BiAsO4 [I41/a]; DFT (r2SCAN); volume 12.7 Å³/atom; vs experimental value: volume 12.58 Å³/atom (diffraction)
AuSiY [#189]; DFT (LDA); density of states within about 0.2 eV of the Fermi energy 0.190 states/eV per atom
AlAsGaSb [#156], ε_biax = -2.4% in the (0001) plane; DFT-PBEsol; volume 24.7 Å³/atom
Al2GaN4Sc [#99], under 4 GPa; DFT (r2SCAN) (remark: without LO-TO splitting); top zone-centre optical mode 787 cm⁻¹
Mg4CuAl [I422]; DFT-PBEsol; B0 53 GPa
MoS2Se2Sn [#6]; hybrid DFT (HSE06); calculated Eg 0.00 eV
AsGaIn2PSb [#8], shear strain of +1.12% between the [100] and [010] directions; DFT (r2SCAN) (remark: doubtful: the gap is so narrow that the bands may be crossed or inverted); calculated Eg 0.14 eV
Cs2F5OSb [#107], constrained to the Cs2BiOF5 lattice; DFT (r2SCAN) (remark: without LO-TO splitting); top zone-centre optical mode 795 cm⁻¹